Computed values

With rVV10, we obtain for monoclinic C₂₉H₂₃OP [Cc] (at 0.5 GPa) a volume of 9.7 Å³/atom. In experiments on C29H23OP (Cc) at ambient pressure, the volume is 10.57 Å³/atom (273 K, diffraction).
With PET-OMat-S (machine-learned potential), we obtain for tetragonal LaMnSiN [P4/nmm] a shear modulus (Hill average) of 66.51 GPa, a Young's modulus (Hill average) of 171.3 GPa, an elastic constant C11 of 191.4 GPa, an elastic constant C12 of 110.5 GPa, an elastic constant C13 of 88.95 GPa and an elastic constant C33 of 255.3 GPa.
Calculations on Ga3BN2Sb2 [Pm] with r²SCAN+D3(BJ) yield a lattice constant a of 5.068 Å, a lattice constant b of 2.841 Å, a lattice constant c of 9.367 Å, a density of 6.068 g/cm³, a mean distance to the nearest neighbour of 2.019 Å and a β of the conventional cell of 94.14 °.
With LDA, we obtain for monoclinic Sc₃CoRh₂Pt₆ [C2/m] (-3.6% biaxial strain in the (001) plane) a magnetic moment of 0.09 μB/atom.
With r²SCAN+D3(BJ), we obtain for Sn3SSe5 [Cm] a hole mass (harmonic mean over directions) of 0.441 m_e.
Calculations on tetragonal BaZn₃Si [P4/nmm] with HSE06 yield a volume of 21.7 Å³/atom.
Calculations on ZrNi6Zn [P-6m2] (on the lattice of TiNi6Zn) with PBEsol yield a density of states within about 0.2 eV of the Fermi level of 1.089 states/eV per atom.
With LAK, we obtain for rhombohedral BaNiS₂O₈ [R3̄] a volume of 12.6 Å³/atom.
With LDA, we obtain for cubic Y₃HfO [Pm3̄m] a Poisson's ratio (Hill average) of 0.282.
With PBEsol, we obtain for cubic NbRuCo₄ [F4̄3m] a lowest optical phonon at the zone centre (negative if imaginary) of 103.5 cm⁻¹.
Calculations on cubic Mn₃Pt [Pm3̄n] (spins parallel) with TM yield a magnetic moment of 1.08 μB/atom.
With PBEsol, we obtain for trigonal InAl₅As₄P₂ [P3m1] an elastic constant C33 of 148.5 GPa, an elastic constant C44 of 30.38 GPa, a Poisson's ratio (Hill average) of 0.282, a Vickers hardness (empirical estimate) of 5.652 GPa, a longitudinal speed of sound in a polycrystal of 5.772 km/s and a transverse speed of sound in a polycrystal of 3.182 km/s.